Calculated properties

When unstrained WSe2 (2H, P63/mmc) is measured, the band gap is 1.3 eV (time-resolved ARPES). Calculations on 2H-WSe2 (P63/mmc) (+4.5% shear strain between [11-20] and [0001]) with evGW@r2SCAN yield a computed energy gap of 1.52 eV.
In experiments on AuCaBi (F-43m), the volume is 26.80 Å³/atom (diffraction). Calculations on cubic AuCaBi with HSEsol yield an atomic volume of 26.5 A^3/atom.
Calculations on Ag2 Mg1 S1 Se3 Si1 (Cm, monoclinic) with HLE17 yield a computed energy gap of 1.75 eV.
With CHGNet 0.3.0 (machine-learned potential), we obtain for B1 Hf3 N2 (Immm, orthorhombic) (-0.75% biaxial strain in the (001) plane) (remark: without LO-TO splitting) a highest-frequency Γ mode without LO–TO splitting of 561 cm⁻¹.